Calculated properties

Compound	Symmetry	System	Functional	Remark	Computed smallest direct gap [eV]	expt.
ScInGa2O6	P3m1	-	GW (G0W0@PBE)	-	3.353	-
ScTlS2	P6_3/mmc	+2.4% (10-10) biaxial strain	PW91	-	1.746	-
InAl5N6	P3m1	-	TPSS	-	1.276	-
Li2Sr2CTe	Pmn2_1	uniaxial strain ε = +1.6% along [100]	HSE06@PBE	-	1.238	-
Ta3NbO10	Cm	-	PBEsol0	-	3.984	-
wurtzite GaP	P63mc	-	GGA-PBEsol	-	1.291	GaP (P63mc): band gap 2.19 eV (nanostructure, film, 10 K, photoluminescence excitation)
InGa3Al2P6	Pm	uniaxial strain ε = +0.5% along [010]	r²SCAN	-	1.859	-
γ-Si3N4	Fd-3m	+1.5% biaxial strain in the (001) plane	r²SCAN	-	3.734	unstrained Si3N4 (cubic spinel, Fd-3m): band gap 4.8 eV (powder, soft X-ray absorption and emission spectroscopy)
Ga4TeSeS2	P3m1	-	DFT-LDA	doubtful: the gap is so narrow that the bands may be crossed or inverted	0.085	-
ZnSnBr6	R-3	-	HSE	-	1.792	-
GaAl7P8	Pm	-1% uniaxial strain along [010]	HSE	-	2.673	-
InB3N4	P-43m	-	HSE06@PBE	-	4.690	-
Ba2ZrSnO6	P4/mmm	-	GGA-PBE	-	2.698	BaZr0.5Sn0.5O3 (alloy, Pm-3m): band gap 4.2 eV (UV-vis diffuse reflectance at room temperature)
tantalum dioxide bromide	P4_2/mmc	at 4.5 GPa	HSE06@PBE	-	1.776	-
scandium orthotantalate	P-4m2	-	GW (G0W0@PBE)	-	4.266	-
2H delafossite YCuO2	-	at 3 GPa	GGA-PBEsol	-	2.694	-
ordered AlP0.5As0.5	R3m	at 1 GPa	GGA-PBE	-	2.167	-
copper silver sulfide	Cmcm	-	GW (G0W0@LDA)	doubtful: the step to a band edge, which was taken from another method's bands, may not hold here	0.573	AgCuS (room-temperature orthorhombic (beta), Cmc21): band gap 0.9 eV (optical diffuse reflectance)
indium tribromide	P2_1/c	-	PBE0	-	4.257	-
AlIn2GaO6	R3	at the lattice parameters of ScIn2GaO6	r2SCANh	-	2.943	-
HfSnSi2O8	I-4m2	under biaxial strain of -3.6% in the (001) plane, other dimensions fixed	HSE06@PBE	-	5.295	-
arsenic(V) fluoride	I4/m	under biaxial strain of +1.6% in the (001) plane, other dimensions fixed	PBE+D3(BJ)	-	3.771	-
3C-SiC	F-43m	-2% biaxial strain in the (001) plane	HSE06@PBE	-	5.758	unstrained SiC (3C, F-43m): smallest direct gap 6.0 eV (298 K)
cubic strontium titanium trioxide	Pm-3m	+4.5% (001) biaxial strain	HSE	-	3.422	unstrained SrTiO3 (perovskite, Pm-3m): smallest direct gap 3.75 eV (ellipsometry)
HfPtS4	P2/m	uniaxial strain ε = -1.6% along [001]	HSE06@PBE	-	1.719	-
LiBO2	P21/c	-	HSE06@PBE	-	7.558	optical gap 7.56 eV (vacuum-UV transmission cutoff)
TiSSe	P3m1	at the lattice parameters of SnSSe	PBE+D3(BJ)	-	0.213	-
InAlO3	P63/mmc	-1.5% biaxial strain in the (0001) plane	r²SCAN	-	3.487	-
Sr2ScTe3F	I4mm	at 3 GPa	HSE	-	1.494	-
MgSe	P63mc	on the lattice of MgS	HSE06@PBE	-	4.188	unstrained MgSe (zinc blende, F-43m): band gap 4.05 eV (300 K)
Mg2ZnO3	P-3m1	-	B3LYP	-	5.485	-
cesium hexafluorotitanate(IV)	P-3m1	+0.75% (0001) biaxial strain	PBE0	-	7.954	-